rhombohedral scandium (R-3m, rhombohedral), +1% biaxial strain in the (0001) plane
functional: PBEsol
calculated band gap E_g: 0.00 eV
experiment: unstrained Sc (P63/mmc): band gap = 0 eV (a metal, no gap)

trigonal ReMo2WS8 (P3m1, trigonal), +3.6% biaxial strain in the (0001) plane
functional: PBE+D3(BJ)
net spin moment: 0.04 Bohr magnetons per atom

Na2Li2OSe (R3m)
functional: SevenNet-0 (machine-learned potential)
remark: without LO-TO splitting
highest-frequency Γ mode without LO–TO splitting: 447 1/cm

monoclinic Pd5PtGe2Si (Pm, monoclinic), -2% uniaxial strain along [100]
functional: PBE
lattice parameter along the a axis: 6.508 angstrom
unit-cell parameter b: 3.594 angstrom
length of lattice vector c: 6.660 angstrom
ρ_calc: 10.93 g/cm^3
average distance from each atom to its closest neighbor: 2.492 angstrom
shortest Si nearest-neighbour distance: 2.448 angstrom

orthorhombic IrTiO4 (Cmmm, orthorhombic), -2% uniaxial strain along [001]
functional: PBEsol
wavenumber of the lowest-lying optical phonon at the Brillouin zone centre (negative if imaginary): -98.59 1/cm

face-centered cubic copper, +0.8% uniaxial strain along [111]
functional: LDA
lattice parameter along the a axis: 3.528 angstrom
ρ_calc: 9.611 g/cm^3
average distance from each atom to its closest neighbor: 2.486 angstrom
shortest Cu nearest-neighbour distance: 2.486 angstrom
largest Cu–ligand distance in the first coordination shell: 2.503 angstrom
mean strain normal to the load axis: -0.234 %
experiment: unstrained Cu (fcc, Fm-3m): a = 3.61 Å (298 K), density = 8.9 g/cm³ (298 K)

tetragonal tungsten triselenide (P4/nmm, tetragonal)
functional: PBEsol
V/N: 33.4 Å3/atom

R8 silicon (R-3, rhombohedral)
functional: PBE
remark: doubtful
elastic-constant Debye temperature T_D: 609.7 K
experiment: Si (Fd-3m): Debye temperature = 645 K (single crystal, 280 K)

zinc-blende indium arsenide
functional: GFN1-xTB (tight binding)
remark: without LO-TO splitting
highest-frequency Γ mode without LO–TO splitting: 228 1/cm
experiment: highest zone-centre phonon = 216.3 cm⁻¹ (Raman line scan)

tetragonal Sn5CdO6 (P4mm, tetragonal)
functional: AM05
remark: doubtful: it includes the strain energy of another functional's geometry
formation energy: -1.14 eV atom⁻¹

hexagonal tantalum disilicide
functional: rSCAN
density of states N(E) averaged over approximately E_F ± 0.2 eV: 0.343 states/eV per atom

orthorhombic NbHf3O8 (Amm2, orthorhombic), -2% uniaxial strain along [010]
functional: PBEsol
lattice parameter along the a axis: 3.591 angstrom
unit-cell parameter b: 6.949 angstrom
length of lattice vector c: 10.21 angstrom
ρ_calc: 9.863 g/cm^3
average distance from each atom to its closest neighbor: 2.043 angstrom
shortest Hf nearest-neighbour distance: 2.032 angstrom

Ge3Si3P4As2, two-dimensional structure, +1% biaxial strain in its plane
functional: r2SCAN+D3(BJ)
calculated band gap E_g: 1.88 eV

trigonal VW3S7Se (P3m1, trigonal)
functional: HSE06
largest local magnetic moment (spin contribution): 1.144 μ_B

AgNiAl3 (P3m1)
functional: PBE
formation energy: -0.30 eV atom⁻¹

monoclinic Si5GeN8 (Cc, monoclinic), -2.4% uniaxial strain along [100], other dimensions held
functional: GFN1-xTB (tight binding)
remark: doubtful
orientationally averaged effective hole mass (harmonic average): 2.385 m_0